orthorhombic Ba₂As₂O₇ (Imma) | r2SCAN+D3(BJ) | electron band mass 0.33 m_0
hexagonal PdTe | r²SCAN | bulk resistivity at room temperature 29 μΩ·cm [measured: resistivity 61.7 μΩ cm (NiAs-type hexagonal, single crystal, 300 K, four-probe resistivity)]